Computed values

Task: estimate the DFT (r2SCAN) result for Ti$_5$Pd$_4$P$_4$ [I4/m, #87].
Answer: volume 14.5 Å³/atom

Task: estimate the DFT (r2SCAN) result for Ti$_3$FeAs$_2$ [P-4m2, #115].
Answer: volume 15.1 Å³/atom

Q: What does DFT-PBEsol give for Mn4Al11 [P-1]?
A: The volume is 13.7 Å³/atom.
Experiment gives it a volume of 14.45 Å³/atom (diffraction).

Q: What does DFT (r2SCAN) give for LaCoSn2 [Cmcm] (no spin)?
A: The volume is 23.4 Å³/atom.

Task: estimate the DFT (r2SCAN) result for Tm6Ni2Hg [Immm].
Answer: volume 23.5 Å³/atom

Q: What does DFT (r2SCAN) give for Lu$_3$AlO$_6$ [R-3, #148]?
A: The volume is 12.4 Å³/atom.

Task: estimate the DFT (r2SCAN) result for Li$_4$AgF$_5$ [R-3m, #166].
Answer: volume 9.1 Å³/atom

Q: What does DFT (r2SCAN) give for Au2TiAl [Pmmn]?
A: The volume is 16.5 Å³/atom.